Simulation summary

Task: estimate the HSEsol result for Nb2CAs MAX phase (P63/mmc).
Answer: bulk modulus B 241 GPa
Measurements on it find a bulk modulus of 224 GPa (295 K, synchrotron X-ray diffraction in a diamond anvil cell to 41 GPa).

Q: What does r2SCAN give for AlCCr2 MAX phase?
A: The bulk modulus B is 167 GPa.
Measurements on it find a bulk modulus of 166 GPa (anvil cell compression).

Task: estimate the HSE06+D3 result for B2 CdTm.
Answer: bulk modulus B 72 GPa

Q: What does AFQMC, under hydrostatic pressure give for strontianite (CO3Sr) (single point on the r2SCAN geometry) (remark: in a supercell of 20 atoms, carried to the infinite crystal by the RPA)?
A: The bulk modulus B is 60 GPa.
When it is measured, the bulk modulus is 59 GPa (strontianite (aragonite type), single crystal, 298 K, adiabatic, from single-crystal stiffnesses, Brillouin spectroscopy).

Task: estimate the MS2 result for Bi2ZnB2O7 (Pba2).
Answer: bulk modulus B 105 GPa

Task: estimate the PET-OMat, Reuss's bound at 300 K, on a structure that the potential relaxed and DFT didn't result for rock-salt RbBr (Fm-3m).
Answer: bulk modulus B 10 GPa
When it is measured, the bulk modulus is 13 GPa (polycrystal, 298 K).

Task: estimate the vdW-DF-cx result for matlockite-type ClFSr (P4/nmm, #129).
Answer: bulk modulus B 54 GPa
In the lab, it shows a bulk modulus of 61 GPa.

Task: estimate the SCAN result for B4Tb (P4/mbm, #127).
Answer: bulk modulus B 189 GPa
Experiment gives it a bulk modulus of 176.1 GPa (powder, 295 K, diamond-cell XRD to 10 GPa).

Task: estimate the PBE+D3 result for cubic O3SrTi.
Answer: bulk modulus B 178 GPa
In experiments on it, the bulk modulus is 174.1 GPa (adiabatic).

Task: estimate the rev-vdW-DF2 result for rock-salt ClRb.
Answer: bulk modulus B 17 GPa
Measurements on it find a bulk modulus of 15.58 GPa (NaCl structure, ultrasonic).

Task: estimate the r2SCAN+D3 result for hexagonal CdSe.
Answer: bulk modulus B 54 GPa
When it is measured, the bulk modulus is 53.7 GPa (wurtzite).

Q: What does r2SCAN, Reuss's bound, as under hydrostatic pressure give for C2K2MgO6 (R-3m, #166)?
A: The bulk modulus B is 56 GPa.
Measurements on it find a bulk modulus of 57 GPa (single crystal, synchrotron single-crystal XRD in a diamond-anvil cell).